{"formula": "Ag1 B1 Ge1 O4", "sg": "I-4", "xc": "HLE17", "computed band gap [eV]": 3.39}
{"formula": "Ca1 Hf2 Mg1 O6", "sg": "Imm2", "xc": "HSE06 hybrid DFT", "computed band gap [eV]": 5.45}
{"formula": "I4 K2 Se1", "sg": "I4/mmm", "case": "+2.25% shear strain between [001] and [110]", "xc": "HSE06 hybrid DFT", "computed band gap [eV]": 2.17}
{"formula": "Ga1 P2", "sg": "Pa-3", "xc": "HSE12s", "computed band gap [eV]": 0.00}
{"formula": "tetragonal YOF", "case": "+1.5% shear strain between [110] and [001]", "xc": "HSE06 hybrid DFT", "computed band gap [eV]": 6.63, "expt.": "unstrained YOF (R-3m): band gap 7.2 eV (powder)"}
{"formula": "Eu1 Mn2 P2", "sg": "P-3m1", "xc": "MVS", "computed band gap [eV]": 0.00, "expt.": "Eu1 Mn2 P2 (trigonal CaAl2Si2-type, P-3m1): band gap 0.68 eV (single crystal, 300 K, FTIR transmission)"}
{"formula": "tetragonal SiS2", "sg": "I-42d", "case": "+1.6% biaxial strain in the (100) plane", "xc": "PBEsol+D3(BJ)", "computed band gap [eV]": 3.09}
{"formula": "ordered Rb0.5Na0.5TlBr0.5Cl1.5", "sg": "Pm", "xc": "r2SCAN meta-GGA", "computed band gap [eV]": 3.64}
{"formula": "SrSi2", "sg": "P63/mmc", "xc": "AM05", "computed band gap [eV]": 0.00, "expt.": "SrSi2 (P4132): band gap 0.04 eV (infrared optical conductivity)"}
{"formula": "Ta2V3C2N3", "sg": "P-6m2", "xc": "vdW-DF-cx", "computed band gap [eV]": 0.00}
{"formula": "Cl1 F1", "sg": "P2_1/c", "case": "at 3 GPa", "xc": "DD-r2SCANH", "computed band gap [eV]": 5.68}
{"formula": "Rh2CuAl3", "sg": "P-3m1", "xc": "r2SCAN meta-GGA", "computed band gap [eV]": 0.00}
{"formula": "BaSrCa2O2Te2", "sg": "P3m1", "case": "+2.4% biaxial strain in the (0001) plane", "xc": "B3PW91", "computed band gap [eV]": 3.45}
{"formula": "Sc6Sn2C", "sg": "Fm-3m", "case": "on the lattice of Sc6Sn2O", "xc": "mBEEF", "computed band gap [eV]": 0.00}
{"formula": "NiAs-type ScTe", "xc": "HISS", "computed band gap [eV]": 0.00}
{"formula": "Gd1 O4 Ta1", "sg": "P2/c", "case": "+1.5% shear strain between [010] and [100]", "xc": "GGA-PBEsol", "computed band gap [eV]": 3.46}